crystal	symmetry	system	theory	remark	result	observed
Ti	Fm-3m	(111) surface, 9.5 Å film	revPBE	-	N(E) within ~0.2 eV of EF 2.007 states/eV per atom	-
BiSbTeSe2	-	sheet	hybrid DFT (HSE06)	-	calculated energy band gap 0.99 eV	-
Zr2CN	P4/mmm, No. 123	B_N, sublattice concentration 1/8	MACE-MPA-0 (machine-learned potential)	-	substitution energy E_sub 2.96 eV	-
SnSSe	P3m1, No. 156	sheet, 4-layer	r2SCAN+D3(BJ)	-	calculated energy band gap 0.95 eV	SnSSe (alloy, P-3m1): band gap = 1.59 eV (nanostructure, diffuse reflectance)
Al2GaInO6	Cm, No. 8	neutral Ga_Al (4-fold site), 30-site supercell, all Δμ = 0 relative to the elemental phases	MACE-MPA-0 (machine-learned potential)	-	formation energy 2.67 eV	-
Mo2CrW3N6	R3, No. 146	-	optB86b-vdW	doubtful: it includes the strain energy of another functional's geometry	heat of formation -0.52 eV atom⁻¹	-
GeSi3O8	C2, No. 5	Ag_Si (site 2 of 2), sublattice concentration 1/6	hybrid DFT (HSE06)	-	calculated maximum bandgap in the neighbourhood of the Fermi energy 2.793 eV; calculated electronic gap between occupied and empty levels 0.637 eV; net magnetic moment of the simulation cell (spin only) 1 μB; largest single-site spin moment (m_max) 0.315 μB	-
Bi3Ga2In	I-4m2, No. 119	(100) surface, t_film = 4.6 Å	DFT-PBE	-	mean nearest-neighbour (NN) spacing 2.790 Å; film thickness (nucleus to nucleus) 3.188 Å; shortest nearest-neighbor distance 2.753 Å	-
NiPdSi4	R-3m, No. 166	-	DFT-PBEsol	-	N(E) within ~0.4 eV of EF 0.319 states/eV per atom	-
Pd2Si	Fm-3m, No. 225	Ag_Pd, sublattice concentration 1/16	DFT-PBEsol	-	substitution energy E_sub 1.57 eV	-
Cs2ZrPAs	Immm	-	DFT-PBE	-	cell volume per atom 41.6 Å^3/atom	-
Al3PSb2	Imm2, No. 44	-	DFT-PBEsol	-	cell parameter a 4.194 Å; b-axis length 12.58 Å; lattice parameter c 5.916 Å	-